- Fe3Mn2Ni2Pd3 (space group P4mm), (1 1 0) slab, 5.7 Å thick layer: HSEsol (remark: not the ground state; doubtful: it includes the strain energy of another functional's geometry) surface energy 1.76 J/m2
- SnSe (space group P21/m), sheet, 4 layers: HISS (remark: doubtful: the cells may differ in a second way, such as a distortion that only some of them made, so their differences needn't come from the stated change) calculated minimum direct band gap 1.405 eV, hole conductivity effective mass (directional harmonic mean) 0.155 mₑ [observed: bulk SnSe (orthorhombic layered Pmcn, Pnma): smallest direct gap 1.05 eV (300 K, polarised white-light reflection/transmission)]
- Ge3Si4Sn (space group Pmm2): optB86b-vdW calculated largest gap near EF 0.383 eV, calculated energy separation between the highest filled and lowest empty states 0.383 eV
- Heusler ErInPd2: r²SCAN average DOS within approximately ±0.2 eV of the Fermi level 1.105 states/eV per atom, mean Fermi velocity ⟨vF⟩ 3.195 10⁵ m/s, spin polarisation in the vicinity of the Fermi level -58.54 %, maximum site-projected spin moment 2.938 Bohr magnetons